lanthanum calcium oxyborate (Ca₄LaO(BO₃)₃) in Cm / HSE06+D3 / rigidity modulus μ of the isotropic aggregate 42.5 GPa / E (polycrystalline average) 113 GPa / polycrystalline Poisson's ratio ν 0.324 / elastic tensor component C11 166 GPa / elastic tensor component C12 71.2 GPa / elastic tensor component C13 88.3 GPa
InNaTe₂ in I4/mcm / revPBE+D3 / V/N 29.1 Å3/atom; vs experiment: volume 31.53 Å³/atom (diffraction)
Lu₇CsSe₁₁ in Cmce, at the r2SCAN+rVV10 geometry / PBE0 / theoretical band gap 2.91 eV
BeTe in F-43m / OFR2 / length of lattice vector a 5.639 Å; vs experiment: a = 5.61 Å (sphalerite)